Calculated properties

With DFT-LDA, we obtain for Ag3Cu3Al2 [#25] a calculated Eg of 0.00 eV. Calculations on Ga3PAs2 [Imm2] with DFT (PBE) yield a ΔHf of -0.37 eV/atom. Calculations on silicon carbide [#194] (at 10 GPa) with DFT (PBE) yield a near-Fermi-level density of states (DOS, window half-width ≈ 0.2 eV) of 0.109 states/eV per atom and a H − HZB of 663.0 meV/atom. Experimentally, SrF2 (Fm-3m) has a volume of 15.54 Å³/atom (diffraction). With r2SCAN meta-GGA, we obtain for fluorite-type strontium fluoride a cell volume per atom of 16.2 A^3/atom. Calculations on Y6ScInN8 [#12] with SevenNet-0 (machine-learned potential) yield a Hill shear modulus of 82.54 GPa, a Young's modulus E in the Hill approximation of 210.6 GPa, a VRH Poisson's ratio of 0.276, an aggregate compressional wave velocity VP of 6.742 km s⁻¹, a vt (polycrystal) of 3.750 km s⁻¹ and a ΘD (elastic) of 513.0 K. With r2SCAN meta-GGA, we obtain for NaLaZr2O6 [#51] (Pmma chemical order, 33% hetero-pairs) a cell volume per atom of 13.5 A^3/atom. With DFT (PBEsol), we obtain for YScV2Si4S4 [#107] a cell volume per atom of 15.6 A^3/atom. Calculations on Ba4InNbO8 [C2/m] (at 6 GPa) with GLLB-SC (remark: doubtful) yield an effective mass of electrons of 2.00 m_e. With DFT (PBE), we obtain for Zn2SSe [#160] (at 3 GPa) (remark: without LO-TO splitting) a highest Γ-point phonon frequency of 304 1/cm. Calculations on TaNb2W4Al [P4/mmm] (+2.4% biaxial strain in the (110) plane) with SCAN yield a calculated Eg of 0.00 eV. Calculations on HfTiGe2 [#38] (biaxially strained by +3% in the (001) plane) with DFT (PBEsol) yield a calculated Eg of 0.00 eV. With PET-OMat-S (machine-learned potential), we obtain for PbSnSTe [#59] (+2.4% [001] uniaxial strain, lateral dimensions fixed) an energy relative to the unstrained structure of 2.890 meV/atom and a uniaxial stress (+ tensile, − compressive) of 1.163 GPa. Calculations on sodium sulfide [#194] (at 4 GPa) with WC yield an effective mass of electrons of 0.24 m_e. In experiments on BeSiN2 (Pna21), the volume is 8.36 Å³/atom (diffraction). With optB88-vdW, we obtain for beryllium silicon nitride [#187] a cell volume per atom of 9.8 A^3/atom. With MEAM (force field), we obtain for NiCu3 [#166] (biaxially strained by -1% in the (0001) plane) an energy relative to the unstrained structure of 2.362 meV/atom and a mean in-plane stress σ∥ (positive = tensile) of -3.380 GPa. With DFT (PBEsol), we obtain for In3Al4P3As4 [R3m] (-1.6% biaxial strain in the (0001) plane) a harmonic mean of the directional hole effective masses of 0.236 m_e, an energy relative to the unstrained structure of 5.828 meV/atom and a mean in-plane stress σ∥ (positive = tensile) of -2.463 GPa. Experiment gives GaTe0.5Se0.5 (alloy, monoclinic, C2/m) a band gap of 1.8 eV (nanostructure, photoluminescence). Calculations on Ga2TeSe [#164] (biaxially strained by +3.6% in the (0001) plane) with PBEsol+D3(BJ) yield a calculated Eg of 0.00 eV. With DFT (PBEsol), we obtain for Fe2Co3Pt3 [#115] (cell parameters taken from Fe2Co3Ni3) a net magnetization of 1.19 μB per atom. Calculations on Li2GaAlO4 [#12] (biaxially strained by +1% in the (001) plane) with DFT (PBEsol) yield a cell volume per atom of 8.7 A^3/atom. In the lab, unstrained SnO2 (rutile, P42/mnm) shows a highest zone-centre phonon of 777 cm⁻¹ (single crystal, B2g mode). With PET-OMat-S+D3(BJ) (machine-learned potential), we obtain for rutile tin dioxide (+3.6% biaxial strain in (001), no Poisson relaxation) (remark: without LO-TO splitting) a highest Γ-point phonon frequency of 640 1/cm. Calculations on NaAuSe [P4/nmm] with LAK (remark: doubtful: the cell isn't fully relaxed) yield a calculated Eg of 0.00 eV. Calculations on Cd2SO [P4/mmm] (+0.5% biaxial strain in the (110) plane) with DFT (PBEsol) yield a cell volume per atom of 16.5 A^3/atom. Calculations on NiAs-type nickel(II) telluride [#194] (+1% biaxial strain in (0001), no Poisson relaxation) with DFT (PBEsol) yield a lowest optical phonon frequency at Γ (imaginary shown as negative) of 88.98 1/cm. Calculations on Al2SeS [#164] with PBE+D3(BJ) yield a lowest optical phonon frequency at Γ (imaginary shown as negative) of 23.79 1/cm. With GFN1-xTB (tight binding), we obtain for Ga5P2As2Sb [Cm] a cell volume per atom of 24.2 A^3/atom. Calculations on FeCo2 [#164] with r2SCAN meta-GGA yield a net magnetization of 2.07 μB per atom. With r2SCAN meta-GGA, we obtain for TiPdGe [#129] a near-Fermi-level density of states (DOS, window half-width ≈ 0.2 eV) of 0.745 states/eV per atom. With DFT (PBE), we obtain for CoNi3Si8 [#166] (applied [1-100]–[11-20] shear of +2.25%) a near-Fermi-level density of states (DOS, window half-width ≈ 0.4 eV) of 0.234 states/eV per atom, an energy relative to the unstrained structure of 1.457 meV/atom and a τ of 1.610 GPa. Calculations on GeSiC2 [R3m] with r2SCAN+rVV10 yield a cell volume per atom of 15.0 A^3/atom. With r2SCAN+rVV10, we obtain for MoRu4 [#187] (biaxially strained by +2% in the (0001) plane) a near-Fermi-level density of states (DOS, window half-width ≈ 0.2 eV) of 0.915 states/eV per atom. Calculations on Ga3AlN2P2 [#8] (-2.4% uniaxial strain parallel to [010]) with PET-OMat-S (machine-learned potential) yield a cell volume per atom of 15.5 A^3/atom. With DFT (PBEsol), we obtain for CsLuScCAs [#105] a ΔHf of -0.39 eV/atom.